First-principles data

We ran HSE06@PBE on rhombohedral indium monosulfide [R3m, No. 160] (cell parameters taken from InSe) and found that its calculated band gap is 0.85 eV. In experiments on unstrained InS (β, orthorhombic, Pnnm), the band gap is 2.07 eV (indirect). When L21 CrFe$_{2}$Al is calculated with DFT-PBEsol, the net magnetization is 0.23 μB/atom. As measured, it has a saturation moment per atom of 0.3952 μB (2 K, SQUID). We ran DFT-PBEsol on cubic Si$_{5}$Ge$_{3}$ [P-43m, No. 215] and found that its lattice parameter a is 5.527 Å, its calculated density is 3.525 g cm⁻³, its nearest-neighbor distance averaged over all atoms is 2.380 Å, its shortest Ge–neighbor distance in the first coordination shell is 2.402 Å and its maximum first-shell bond length around germanium is 2.402 Å. We ran PBE+D3 on CuInSSe [I212121] (-4.5% biaxial strain in the (001) plane, other dimensions held) and found that its calculated band gap is 0.18 eV. Measurements on unstrained CuInSSe (alloy, I-42d) find a band gap of 1.2 eV. When tetragonal HfFe$_{4}$Si$_{2}$ [P4$_{2}$/mnm, No. 136] is calculated with DFT-PBE, the enthalpy of formation is -0.49 eV atom⁻¹. When rhombohedral HgSiSb$_{2}$ [R3m, No. 160] (under 4.5 GPa pressure) is calculated with DFT-PBE, the volume strain ε$_{V}$ is -8.440 %. We ran DFT-PBE on orthorhombic tridymite (silicon dioxide) [C222$_{1}$, No. 20] (+3.38% shear, axes [001] and [010]) and found that its calculated smallest direct gap is 5.500 eV. When unstrained SiO2 (P42/mnm) is measured, the optical gap is 8.75 eV (single crystal, 290 K, optical absorption threshold). We ran PBE+D3(BJ) on triclinic arsenic(III) sulfide [P-1, No. 2] (-2.25% strain applied along the [100] axis) and found that its reciprocal of the direction-averaged inverse hole effective mass is 1.403 mₑ, its E(ε) − E(0) is 1.031 meV per atom and its σ$_{uniaxial}$ (tensile > 0) is -0.530 GPa.